Calculated properties

AgNi5Se8 [I-4m2], neutral Se-on-Ni antisite (4-fold site), 28-atom cell, from the pure elements / PBEsol / defect formation energy 1.25 eV
Pb2CdSe2Te [P-3m1], (11-20) surface, 8.6 Å film / PBEsol / ionization potential 4.91 eV
Ca2WO5 [C2], (001) slab, 21.5 Å thick layer / PBEsol / ionization potential 5.34 eV
SnSiCo6Ge4 [P6/mmm] / PET-OMat-S (machine-learned potential) (remark: doubtful: the cell and its end members may not have kept one structure) / energy of mixing from SnCo3Ge2 and SiCo3Ge2 in the P6/mmm structure 25.15 meV/atom
Cd5HgO6 [C2/m] / SevenNet-0+D3(BJ) (machine-learned potential) / volume 13.6 Å³ per atom
Ni4TeSSe6 [Cm] / rev-vdW-DF2 / energy of formation -0.31 eV per atom
Y7Co2Te2 [Imm2] / LDA / density of states within about 0.4 eV of the Fermi level 0.939 states/eV per atom
ZnO [Pnma] / r2SCAN+D3(BJ)-ATM / calculated smallest direct gap 1.295 eV [measured: ZnO (P63mc): band gap 3.4 eV]
4H-PbI2, 2D sheet, 3 monolayers / r2SCAN+D3(BJ) / electron affinity 3.75 eV
CdO [Pm-3n], (110) slab, 8.8 Å thick layer / HSE06 / surface energy 0.53 J/m² [measured: CdO (Fm-3m): mean surface energy 0.5 J/m² (rough surface enthalpy from heat of dissolution of powder, heat of solution calorimetry)]
LaTaN2O [Fmmm] / RS-DDH / median energy of the optical transitions 4.950 eV
La2PbI2 [P-3m1], neutral Pb-on-La antisite, 35-atom cell / r2SCAN+D3(BJ) / mean outward shift of the defect site's first shell of neighbours 0.167 Å / largest shift of a host atom 0.247 Å
Ir3Zn [P-6m2], (11-20) surface, 5.4 Å film / r²SCAN / work function 4.79 eV
MgZrIn6 [P4/mmm], Cu_Mg defect, 1/4 substitution / vdW-DF3-opt1 (remark: doubtful: it includes the strain energy of another functional's geometry) / substitution energy 0.90 eV
W6Fe7 [R-3m], (10-11) surface, 4.0 Å film / PBEsol / work function 4.53 eV
Pd5Bi2 [P-1], neutral Va_Pd defect (site 1 of 4), 28-site supercell, μ_Bi at the Bi-rich limit / r²SCAN / defect formation energy 0.27 eV